Computed values

Ga$_{3}$AlPBi$_{3}$ (Cm, no. 8) was studied in WC, where its density of states within about 0.2 eV of the Fermi level equals 0.081 states/eV per atom. NbNiSi (F-43m) (at 6 GPa) was studied in revTPSS, where its density of states within about 0.2 eV of the Fermi level equals 0.843 states/eV per atom and its mean Fermi velocity equals 3.379 10⁵ m/s. Within r2SCAN, Ni$_{3}$RhAl$_{4}$ (Im$\bar{3}$m, no. 229) is found to have a volume of 12.2 Å³ per atom. Within LDA, VTa$_{2}$NbC$_{4}$ (Pmm2, no. 25) (-0.75% [100] uniaxial strain) is found to have a computed band gap of 0.00 eV. ScGaAlN$_{3}$ (I4mm, no. 107) (under biaxial strain of -1% in the (001) plane) was studied in MS2, where its hole mass (harmonic mean over directions) equals 0.350 m_e, its energy relative to the unstrained cell equals 2.901 meV/atom and its mean in-plane stress, positive in tension equals -4.380 GPa. ordered In$_{0.5}$Ga$_{0.5}$P$_{0.625}$As$_{0.375}$ (Cm, no. 8) (+1.6% strain along the [010] axis, no transverse cell relaxation) was studied in MS2, where its computed smallest direct gap equals 0.565 eV. Within r2SCAN, La2TiRuO6 (P4/mmm) is found to have a density of states within about 0.2 eV of the Fermi level of 0.260 states/eV per atom. Within EAM (force field), ordered W$_{0.75}$Mo$_{0.25}$ (R$\bar{3}$m, no. 166) is found to have a volume of 15.9 Å³ per atom. CoZnTe2 (P-4m2) (on the lattice of MnZnTe2) was studied in PBEsol, where its largest spin moment on one atom equals 1.869 μB. Within PBE, cubic TiS2 (Fd-3m) (+0.75% biaxial strain in the (001) plane) is found to have an energy relative to the unstrained cell of 0.366 meV/atom and a mean in-plane stress, positive in tension of 0.581 GPa. Within PW91, TiAl$_{3}$O$_{6}$ (R3, no. 146) is found to have a density of states within about 0.2 eV of the Fermi level of 0.447 states/eV per atom, a spin polarisation near the Fermi level of 100 % and a largest spin moment on one atom of 0.785 μB. NaGe3P3 (Pmc21) (-2% biaxial strain in the (001) plane) was studied in HSE03, where its computed band gap equals 1.56 eV. As measured, unstrained NaGe3P3 (Pmc21) has a band gap of 2.06 eV (powder, diffuse reflectance).